Computed values

formula, space group, system, method, result, experiment
Ga3Ag2, P-3m1, -, r2SCAN, N(E) within ~0.2 eV of E_F 0.348 states/eV per atom; elastic stiffness c11 74.02 GPa; elastic stiffness c12 84.18 GPa; elastic stiffness c13 61.51 GPa; elastic stiffness c33 82.91 GPa; elastic stiffness c44 -3.36 GPa, -
Co3Ta, Pm-3m, lattice fixed to that of TaIr3, vdW-DF2, N(E) within ~0.2 eV of E_F 1.060 states/eV per atom; mean Fermi speed 2.021 10⁵ m/s; degree of spin polarisation around E_F -88.98 %; largest on-site spin moment 0.746 μ_B, -
rocksalt NbC, Fm-3m, P = 6 GPa, r2SCAN, N(E) within ~0.2 eV of E_F 0.338 states/eV per atom; mean Fermi speed 8.728 10⁵ m/s, -
TaTiCN, P4/mmm, lattice fixed to that of TiHfCN, PBEsol, N(E) within ~0.2 eV of E_F 0.367 states/eV per atom; mean Fermi speed 7.535 10⁵ m/s; free-carrier plasma energy averaged over all directions 7.302 eV; ω_p (basal plane) 7.380 eV; c-axis Drude plasma frequency 7.144 eV; (ρλ)_avg over directions 7.336 10⁻¹⁶ Ω m², -
NbVC, P3m1, -, r2SCAN, N(E) within ~0.2 eV of E_F 0.407 states/eV per atom; mean Fermi speed 2.624 10⁵ m/s; Hill shear modulus 97.89 GPa; Hill-averaged Young's modulus 257.3 GPa; elastic stiffness c11 428.1 GPa; elastic stiffness c12 147.3 GPa, -
Al2AgTi, P-6m2, -, vdW-DF2, N(E) within ~0.2 eV of E_F 0.486 states/eV per atom; mean Fermi speed 3.745 10⁵ m/s, -
Ba2N, R-3m, ε_biax = -2.4% in the (0001) plane, PBEsol, N(E) within ~0.2 eV of E_F 0.676 states/eV per atom; mean Fermi speed 2.872 10⁵ m/s; free-carrier plasma energy averaged over all directions 2.420 eV; ω_p (basal plane) 2.864 eV; c-axis Drude plasma frequency 1.078 eV; (ρλ)_avg over directions 25.46 10⁻¹⁶ Ω m², -
AgW3, Pm-3m, -, WC, N(E) within ~0.2 eV of E_F 0.558 states/eV per atom; mean Fermi speed 6.264 10⁵ m/s, -
HfNbCN, P3m1, -, LDA, N(E) within ~0.2 eV of E_F 0.176 states/eV per atom; mean Fermi speed 4.818 10⁵ m/s, -
Ti4CN3, Pm-3m, -, LAK, N(E) within ~0.2 eV of E_F 0.376 states/eV per atom, -
CsCl-type YMg, -, -, PBE, N(E) within ~0.2 eV of E_F 1.258 states/eV per atom; mean Fermi speed 3.050 10⁵ m/s; free-carrier plasma energy averaged over all directions 3.828 eV; (ρλ)_avg over directions 11.08 10⁻¹⁶ Ω m², -
RuO2, P42/mnm, -, PBEsol, N(E) within ~0.2 eV of E_F 0.566 states/eV per atom; free-carrier plasma energy averaged over all directions 3.633 eV; ω_p (basal plane) 3.612 eV; c-axis Drude plasma frequency 3.674 eV; (ρλ)_avg over directions 11.73 10⁻¹⁶ Ω m²; in-plane ρλ product 12.14 10⁻¹⁶ Ω m², "plasma energy 5.22 eV (Drude term of Drude-Lorentz fit, bulk), plasma energy 3.16 eV (in the basal plane, for light polarised along a, at 10 K and at room temperature, from optical reflectivity, on a single crystal)"
SnAgSc, F-43m, -, rSCAN, N(E) within ~0.2 eV of E_F 0.121 states/eV per atom, -
ZnCu, Fd-3m, -, PBEsol, N(E) within ~0.2 eV of E_F 0.247 states/eV per atom; mean Fermi speed 13.03 10⁵ m/s; elastic stiffness c11 133.4 GPa; elastic stiffness c12 133.8 GPa; elastic stiffness c44 98.02 GPa, -
HfB, Fm-3m, lattice fixed to that of HfC, WC, N(E) within ~0.2 eV of E_F 0.477 states/eV per atom; mean Fermi speed 7.443 10⁵ m/s, -
AlB2-type ZrB2, P6/mmm, -, PBEsol, N(E) within ~0.2 eV of E_F 0.098 states/eV per atom; free-carrier plasma energy averaged over all directions 4.424 eV; ω_p (basal plane) 4.496 eV; c-axis Drude plasma frequency 4.276 eV; (ρλ)_avg over directions 23.05 10⁻¹⁶ Ω m²; in-plane ρλ product 22.24 10⁻¹⁶ Ω m², -